[DD-r2SCANH with spin-orbit coupling] Cs2HfCl6 (P63mc): calculated energy band gap = 7.41 eV [measured: Cs2HfCl6 (Fm-3m): optical gap = 5.6 eV (powder, photoluminescence excitation maximum of the intrinsic 375 nm emission)]
[hybrid DFT (HSE06)] AlNa3As2 (Ibam): calculated energy band gap = 1.72 eV
[hybrid DFT (HSE06)] Bi2AgKS4 (Cmc21): calculated energy band gap = 1.66 eV
[r2SCAN+rVV10] SnS (tin monosulfide) (Ama2): calculated energy band gap = 0.43 eV [measured: SnS (alpha-SnS, orthorhombic Pnma): band gap = 1.05 eV]